At the HSE06 level, the (110) surface of MgSc2Ir (Fm-3m) (9.4 Å film) shows an electron work function of 4.01 eV.
At the HISS level, the (110) surface of Mg4ZnSn3 (P4/mmm) (6.8 Å film) shows an electron work function of 4.02 eV.
At the TM level, ordered Fe3Si0.5Ge0.5 (P4/mmm) shows a density of states within about 0.4 eV of the Fermi energy of 0.839 states/eV per atom, a DOS spin polarization near EF of 4.11 % and a largest local magnetic moment (spin contribution) of 2.558 μ_B.
According to PET-OMAD-S (machine-learned potential), a neutral As vacancy (next to 1 As, 2 Au and 1 Ni) in NiAu3As8 (R-3) (24-atom cell, from the pure elements) has a ΔEf of 1.43 eV.
At the HSE06 level, the (010) surface of GeS2 (Fdd2) (9.4 Å film) shows an electron affinity χ of 4.38 eV.
According to EAM (force field), the (100) surface of Ta3Mo5 (I4mm) (6.7 Å film) has a specific surface energy of 2.14 J/m^2.
At the r2SCAN+SOC level, zircon-type LuVO4 (I4_1/amd) shows a calculated width of the largest electronic gap close to EF of 3.320 eV and a calculated occupied-unoccupied gap of 3.320 eV. Measurements on it find a band gap of 3.87 eV (luminescence excitation spectra).
At the r2SCAN+rVV10 level, the (100) surface of GeSe (Imm2) (11.3 Å film) shows a specific surface energy of 0.48 J/m^2.
According to HSE06, the (11-20) surface of Co2AuCu3Sn6 (P312) (10.6 Å film) has a calculated bandgap energy of 0.00 eV.
According to r2SCAN+rVV10, the (0 1 0) surface of TaIr5 (Cmmm) (11.6 Å film) has a density of states within about 0.2 eV of the Fermi energy of 0.870 states/eV per atom.
According to TM, Tl2ZrBr6 (C2/m) has a calculated bandgap energy of 2.69 eV.
At the r2SCAN level, Cu7Ge (Immm) shows a cell volume per atom of 11.9 Å3/atom.